First-principles data

vdW-DF-cx run on Zn2InSb2 (I4/mmm), +1.2% biaxial strain in the (110) plane finished: DOS within ~0.2 eV of EF = 0.344 states/eV per atom, strain-induced change in total energy = 0.334 meV per atom, mean in-plane normal stress in the tension-positive convention = 0.395 GPa
WC run on PdTe (Fm-3m, no. 225) (remark: doubtful: it includes the strain energy of another functional's geometry) finished: energy relative to the P63/mmc phase = 88.67 meV per atom
r²SCAN+rVV10 run on O9Si4Sn (C2, no. 5), at 6 GPa finished: volume = 11 Å³ per atom
LDA run on C5H3I2N (Fmm2, no. 42) finished: harmonic mean of the directional hole effective masses = 0.879 m_0
PBEsol run on CaH6IrNa (P4/nmm, no. 129) finished: volume = 10 Å³ per atom
r²SCAN+D3(BJ) run on Hf3S5Te (P3m1, no. 156) finished: unit-cell parameter a = 3.667 Å, unit-cell parameter c = 18.14 Å, density = 6.472 g/cm^3, mean distance to the closest neighbouring atom = 2.572 Å, shortest bond length from Hf to its first coordination sphere = 2.505 Å, longest Hf bond length in the first coordination shell = 2.549 Å
rSCAN run on Rb2MgCdF6 (Fm-3m), +2% biaxial strain in the (001) plane finished: theoretical minimum direct energy gap = 5.710 eV
PET-OMat-S (machine-learned potential) run on HfO6SrTi2 (P-6m2, no. 187) (remark: without LO-TO splitting) finished: highest-frequency Γ mode without LO–TO splitting = 718 cm⁻¹
HSE06 run on Hf2Rh3Y2 (R-3m, no. 166) finished: theoretical band gap Eg = 0.0 eV
r2SCAN run on As3GaIn2 (I4/mmm, no. 139) finished: formation enthalpy = -0.1 eV atom⁻¹
PBEsol run on MgInSnP (P4mm) finished: frequency of the lowest Γ-point optical mode (negative values denote imaginary frequencies) = 32.54 cm⁻¹
PBEsol run on ordered Cs0.5Na1.5S (P-4m2, no. 115) finished: harmonic mean of the directional hole effective masses = 1.543 m_0
rev-vdW-DF2 run on HfS2Te2W (P-3m1, no. 164), at 4.5 GPa finished: DOS within ~0.4 eV of EF = 0.414 states/eV per atom
r2SCAN run on AlSTe (P21/c, no. 14), +1.5% shear strain between [010] and [001] finished: mean distance to the closest neighbouring atom = 2.483 Å, shortest bond length from S to its first coordination sphere = 2.411 Å, longest S bond length in the first coordination shell = 2.425 Å
SCAN run on Mn2O7P2 (P21/c, no. 14) (remark: doubtful: it includes the strain energy of another functional's geometry) finished: formation enthalpy = -2.4 eV atom⁻¹
PBEsol run on MgZnSSe (Pm), +1.6% biaxial strain in the (001) plane, other dimensions held finished: strain-induced change in total energy = 4.649 meV per atom, mean in-plane normal stress in the tension-positive convention = 2.132 GPa
N12 run on PbW3 (Pm-3n, no. 223) finished: compression modulus = 242 GPa
HSE06 run on AgK5O2Pd (P4/mmm, no. 123) finished: formation enthalpy = -0.7 eV atom⁻¹
DD-RSH-CAM run on Br6CaLi2Mg (R3, no. 146), on the lattice of Li2CaMgCl6 finished: theoretical band gap Eg = 7.2 eV
PBEsol run on Au2LiP2Yb (P-3m1, no. 164), on the lattice of LiYbCu2P2 finished: compression modulus = 179 GPa
TPSS run on Ge4NbTa2Ti3 (Amm2, no. 38), +2% biaxial strain in the (001) plane finished: DOS within ~0.2 eV of EF = 0.372 states/eV per atom
PET-MAD-S 1.6 (machine-learned potential) run on GeSn3TeSe3 (Amm2) (remark: without LO-TO splitting) finished: highest-frequency Γ mode without LO–TO splitting = 167 cm⁻¹
r2SCAN run on FeInSi2 (Cmcm, no. 63) finished: density = 6.376 g/cm^3, mean distance to the closest neighbouring atom = 2.421 Å, unit-cell parameter a = 3.600 Å, unit-cell parameter b = 9.070 Å, unit-cell parameter c = 7.237 Å, avg. NN distance at the In site (13 neighbors) = 2.913 Å
r2SCAN run on Mg2Ni3Si (R-3m, no. 166), -3% uniaxial strain along [0001] finished: unit-cell parameter a = 4.986 Å, unit-cell parameter c = 10.64 Å, density = 5.499 g/cm^3, mean distance to the closest neighbouring atom = 2.399 Å, shortest bond length from Ni to its first coordination sphere = 2.283 Å, longest Ni bond length in the first coordination shell = 2.832 Å [expt.: unstrained Mg2Ni3Si (R-3m): a = 5.004, c = 11.089 Å]